Simulation summary

| formula | theory | Debye temperature [K] | measured |
|---|---|---|---|
| A15 V3Ir | HSE06+D3 | 551 | Debye temperature = 460 K (calorimetric, specific heat) |